Calculated properties

Cd2SnZnO4 (space group No. 25), -1.5% [001] uniaxial strain; PBE+D3(BJ); cell parameter a: 3.579 Å; unit cell dimension b: 7.467 Å; unit-cell edge length c: 4.641 Å; density: 6.332 g/cm^3; avg. NN distance r_NN: 2.068 Å; distance from cadmium to the closest atom in its first coordination shell: 2.157 Å
rock-salt NaCl (space group Fm-3m), at 1 GPa; r2SCAN; cell parameter a: 5.525 Å; density: 2.302 g/cm^3; avg. NN distance r_NN: 2.762 Å; distance from sodium to the closest atom in its first coordination shell: 2.762 Å; longest Na bond length in the first coordination shell: 2.762 Å; relative volume change: -3.248 %; vs measured: NaCl (Fm-3m) at ambient pressure: a = 5.64 Å; NaCl (halite, Fm-3m) at ambient pressure: density 2.165 g/cm³ (298 K)
Ge3Si3N8 (space group No. 174), under biaxial strain of -1.6% in the (0001) plane; PBEsol; cell parameter a: 7.708 Å; unit-cell edge length c: 3.016 Å; density: 4.432 g/cm^3; avg. NN distance r_NN: 1.752 Å; distance from silicon to the closest atom in its first coordination shell: 1.717 Å; longest Si bond length in the first coordination shell: 1.750 Å
Fe5Pt3Ni2 (space group No. 123), external pressure of 2.5 GPa; PBEsol; cell parameter a: 2.617 Å; unit-cell edge length c: 17.93 Å; density: 13.28 g/cm^3; avg. NN distance r_NN: 2.532 Å; distance from iron to the closest atom in its first coordination shell: 2.475 Å; longest Fe bond length in the first coordination shell: 2.647 Å
HfTiSn2S8 (space group No. 12); r2SCAN; cell parameter a: 12.48 Å; unit cell dimension b: 7.337 Å; unit-cell edge length c: 7.141 Å; density: 4.388 g/cm^3; avg. NN distance r_NN: 2.498 Å; conventional unit cell angle β: 123.5 °
NiAg2Hg (space group No. 12), under biaxial strain of -1.6% in the (100) plane; PBE; cell parameter a: 10.63 Å; unit cell dimension b: 2.936 Å; unit-cell edge length c: 4.669 Å; density: 11.65 g/cm^3; avg. NN distance r_NN: 2.700 Å; distance from mercury to the closest atom in its first coordination shell: 2.758 Å
monoclinic NaOH, -1% [100] uniaxial strain; PBE; cell parameter a: 3.402 Å; unit cell dimension b: 3.428 Å; unit-cell edge length c: 5.990 Å; density: 1.981 g/cm^3; avg. NN distance r_NN: 1.427 Å; distance from sodium to the closest atom in its first coordination shell: 2.335 Å; vs measured: unstrained NaOH (Cmcm): density 2.03 g/cm³
fcc Ti; PBEsol; cell parameter a: 4.048 Å; density: 4.793 g/cm^3; avg. NN distance r_NN: 2.862 Å; vs measured: Ti (fcc, Fm-3m): a = 4.116 Å (film, nanostructure, nanocrystalline, ECR plasma sputtered on NaCl, X-ray and electron diffraction); Ti (α, hexagonal, P63/mmc): density 4.5 g/cm³
Hf2ZrTi2O10 (space group No. 160); r2SCAN; cell parameter a: 3.526 Å; unit-cell edge length c: 42.47 Å; density: 7.670 g/cm^3; avg. NN distance r_NN: 2.106 Å
MnFe4Co3 (space group No. 6), -1% [001] uniaxial strain; PBEsol; cell parameter a: 4.866 Å; unit cell dimension b: 3.983 Å; unit-cell edge length c: 4.823 Å; density: 8.568 g/cm^3; avg. NN distance r_NN: 2.408 Å; distance from manganese to the closest atom in its first coordination shell: 2.405 Å
Au2In3Sb (space group No. 160); PBEsol; cell parameter a: 4.649 Å; unit-cell edge length c: 23.01 Å; density: 9.946 g/cm^3; avg. NN distance r_NN: 2.830 Å; distance from antimony to the closest atom in its first coordination shell: 2.857 Å; longest Sb bond length in the first coordination shell: 2.869 Å
GaVO4 (space group No. 65), external pressure of 5 GPa; PBEsol; cell parameter a: 6.245 Å; unit cell dimension b: 6.494 Å; unit-cell edge length c: 2.841 Å; density: 5.323 g/cm^3; avg. NN distance r_NN: 1.862 Å; distance from oxygen to the closest atom in its first coordination shell: 1.838 Å
Li2CaGeO4 (space group No. 121), under biaxial strain of -0.5% in the (001) plane; PBEsol; cell parameter a: 5.100 Å; unit-cell edge length c: 6.613 Å; density: 3.679 g/cm^3; avg. NN distance r_NN: 1.888 Å; distance from oxygen to the closest atom in its first coordination shell: 1.771 Å; longest O bond length in the first coordination shell: 1.952 Å; vs measured: unstrained Li2CaGeO4 (I-42m): a = 5.141, c = 6.595 Å (diffraction)
NbC (space group P-6m2); PBE; cell parameter a: 3.056 Å; unit-cell edge length c: 2.879 Å; density: 7.483 g/cm^3; avg. NN distance r_NN: 2.277 Å; vs measured: NbC (cubic, Fm-3m): density 7.82 g/cm³ (298 K)
ZnIn2SnO6 (space group No. 187); PBE; cell parameter a: 3.548 Å; unit-cell edge length c: 12.07 Å; density: 6.434 g/cm^3; avg. NN distance r_NN: 2.063 Å; distance from tin to the closest atom in its first coordination shell: 1.991 Å; longest Sn bond length in the first coordination shell: 2.048 Å
Ge9Si2C5 (space group No. 6), external pressure of 4 GPa; PBEsol; cell parameter a: 7.055 Å; unit cell dimension b: 3.000 Å; unit-cell edge length c: 11.74 Å; density: 5.161 g/cm^3; avg. NN distance r_NN: 1.950 Å; distance from germanium to the closest atom in its first coordination shell: 1.896 Å
Sn2GeSiO8 (space group No. 35), -4.5% [001] uniaxial strain; PBEsol; cell parameter a: 6.505 Å; unit cell dimension b: 6.536 Å; unit-cell edge length c: 5.756 Å; density: 6.326 g/cm^3; avg. NN distance r_NN: 1.850 Å; distance from oxygen to the closest atom in its first coordination shell: 1.766 Å
HfWO5 (space group No. 107), external pressure of 4 GPa; r2SCAN; cell parameter a: 5.272 Å; unit-cell edge length c: 9.381 Å; density: 5.635 g/cm^3; avg. NN distance r_NN: 1.853 Å; distance from oxygen to the closest atom in its first coordination shell: 1.802 Å; longest O bond length in the first coordination shell: 1.990 Å
NaLaRu2O6 (space group No. 123); PBEsol; cell parameter a: 3.924 Å; unit-cell edge length c: 7.623 Å; density: 6.509 g/cm^3; avg. NN distance r_NN: 2.079 Å
WZ AlAs, +0.75% [1-100] uniaxial strain; LDA; cell parameter a: 4.002 Å; unit-cell edge length c: 6.539 Å; density: 3.751 g/cm^3; avg. NN distance r_NN: 2.444 Å; distance from aluminum to the closest atom in its first coordination shell: 2.444 Å; longest Al bond length in the first coordination shell: 2.452 Å; vs measured: unstrained AlAs (phase not stated): density 3760 kg/m³ (4 K)
BaSrNb2O6 (space group No. 123); r2SCAN; cell parameter a: 5.752 Å; unit-cell edge length c: 4.072 Å; density: 6.247 g/cm^3; avg. NN distance r_NN: 2.201 Å
TaSi2CGe2 (space group No. 156), external pressure of 12 GPa; PBEsol (remark: doubtful: the cells may differ in a second way, such as a distortion that only some of them made, so their differences needn't come from the stated change); cell parameter a: 2.924 Å; unit-cell edge length c: 11.46 Å; density: 7.715 g/cm^3; avg. NN distance r_NN: 2.167 Å; distance from germanium to the closest atom in its first coordination shell: 2.358 Å; longest Ge bond length in the first coordination shell: 2.657 Å
KSrCl3 (space group P4/mbm); PBE; cell parameter a: 7.740 Å; unit-cell edge length c: 5.691 Å; density: 2.270 g/cm^3; avg. NN distance r_NN: 2.968 Å
Sn3Si7C2 (space group No. 156), external pressure of 2 GPa; PBEsol; cell parameter a: 3.876 Å; unit-cell edge length c: 18.82 Å; density: 3.911 g/cm^3; avg. NN distance r_NN: 2.238 Å; distance from tin to the closest atom in its first coordination shell: 2.118 Å; longest Sn bond length in the first coordination shell: 2.566 Å